First-principles data

When B1 calcium sulfide ((111)-plane biaxial strain: -1.2%) is calculated with PBE, the unit-cell parameter a is 5.680 Å, the density is 2.615 g/cm³, the mean distance to the closest neighbouring atom is 2.840 Å, the shortest S nearest-neighbour distance is 2.840 Å, the maximum first-shell bond length around sulfur is 2.840 Å and the lattice strain Δd/d_0 of the (111) planes is 0.814 %. In the lab, unstrained CaS (Fm-3m) shows a = 5.695 Å (powder, 298 K). In the lab, unstrained CaS (oldhamite, Fm-3m) shows a density of 2.59 g/cm³ (calculated from X-ray cell).
We ran PBE on Co2Ga2P4Sc3 (P-3m1, #164) and found that its unit-cell parameter a is 3.895 Å and its unit-cell parameter c is 14.49 Å.
We ran PBE on wurtzite GeSi (-1% axial strain in the [1-100] direction) and found that its unit-cell parameter a is 3.916 Å, its unit-cell parameter c is 6.516 Å, its density is 3.841 g/cm³, its mean distance to the closest neighbouring atom is 2.407 Å, its shortest Si nearest-neighbour distance is 2.407 Å and its maximum first-shell bond length around silicon is 2.435 Å.
When Ti3NbCo12 (Cmmm) (at 10 GPa) is calculated with PBEsol, the unit-cell parameter a is 6.982 Å, the lattice parameter b is 9.888 Å, the unit-cell parameter c is 4.942 Å, the density is 9.187 g/cm³, the mean distance to the closest neighbouring atom is 2.452 Å and the shortest Co nearest-neighbour distance is 2.449 Å.
When Ge2N4Si (Cc, #9) (-2% axial strain in the [010] direction) is calculated with r2SCAN, the unit-cell parameter a is 6.799 Å, the lattice parameter b is 9.258 Å, the unit-cell parameter c is 5.796 Å, the density is 5.145 g/cm³, the mean distance to the closest neighbouring atom is 1.773 Å and the shortest N nearest-neighbour distance is 1.730 Å.
We ran PBE on GaO3Sc (R32, #155) and found that its unit-cell parameter a is 5.200 Å, its unit-cell parameter c is 14.09 Å, its density is 4.911 g/cm³, its mean distance to the closest neighbouring atom is 2.012 Å, its shortest O nearest-neighbour distance is 1.984 Å and its maximum first-shell bond length around oxygen is 2.219 Å.
When NiCu9 (P-6m2) (-2% uniaxial strain along [11-20]) is calculated with PBEsol, the unit-cell parameter a is 2.507 Å, the unit-cell parameter c is 20.77 Å, the density is 9.399 g/cm³, the mean distance to the closest neighbouring atom is 2.454 Å, the shortest Ni nearest-neighbour distance is 2.454 Å and the maximum first-shell bond length around nickel is 2.507 Å.
We ran PBE on Co3Fe3Pt2 (P-4m2, #115) ((001)-plane biaxial strain: -0.5%) and found that its unit-cell parameter a is 3.659 Å, its unit-cell parameter c is 7.521 Å, its density is 12.12 g/cm³, its mean distance to the closest neighbouring atom is 2.587 Å, its shortest Pt nearest-neighbour distance is 2.587 Å and its maximum first-shell bond length around platinum is 2.651 Å.